MgHgS2 (R3m, No. 160) (at 2 GPa) was studied in GGA-PBEsol, where its mean atomic volume equals 23.2 Å3/atom.
Within HSEsol, Ti4Bi2Sb5As (Amm2) (+1.2% biaxial strain in the (010) plane) is found to have a mean atomic volume of 21.0 Å3/atom.
Within r2SCAN meta-GGA, K2HfF4Cl2 (C2/m) is found to have a mean atomic volume of 20.4 Å3/atom.
Within r2SCAN+SOC, TiNiSi2 (P4/nmm, No. 129) is found to have a mean atomic volume of 13.2 Å3/atom.
InAlN2 (Pmm2, No. 25) was studied in GGA-PBEsol, where its mean atomic volume equals 12.8 Å3/atom.
TiIrPtAu (Pmmm) was studied in PET-OMat-S (machine-learned potential), where its mean atomic volume equals 15.6 Å3/atom.
kotulskite (PdTe) (P63/mmc, No. 194) (+1.2% biaxial strain in the (10-10) plane) was studied in GGA-PBEsol, where its mean atomic volume equals 21.2 Å3/atom. Measurements on unstrained PdTe (P63/mmc) find a volume of 21.17 Å³/atom (diffraction).
Within OFR2, Ti2Si (P63/mmc, No. 194) is found to have a mean atomic volume of 14.8 Å3/atom.
Ga3P2Sb (I-4m2, No. 119) (at 6 GPa) was studied in DFT-LDA, where its mean atomic volume equals 21.0 Å3/atom.
K2AgF5 (P4/mmm, No. 123) was studied in r2SCAN meta-GGA, where its mean atomic volume equals 18.0 Å3/atom.
Within HSE06 hybrid DFT, KGe2H3O5 (P1, No. 1) is found to have a mean atomic volume of 15.0 Å3/atom.
Within r2SCAN+rVV10, SnPbF2Br2 (Pm, No. 6) is found to have a mean atomic volume of 26.2 Å3/atom.
Ag5Sn (R32, No. 155) (+1.2% biaxial strain in the (10-10) plane) was studied in r2SCAN meta-GGA, where its mean atomic volume equals 18.4 Å3/atom.
Within GGA-PBEsol, Ta4CN3 (Pm, No. 6) is found to have a mean atomic volume of 11.7 Å3/atom.
YRuPO (P4/nmm, No. 129) was studied in rSCAN, where its mean atomic volume equals 15.5 Å3/atom.
Within r2SCAN meta-GGA, ZnIn4As4S (R3m, No. 160) is found to have a mean atomic volume of 26.9 Å3/atom.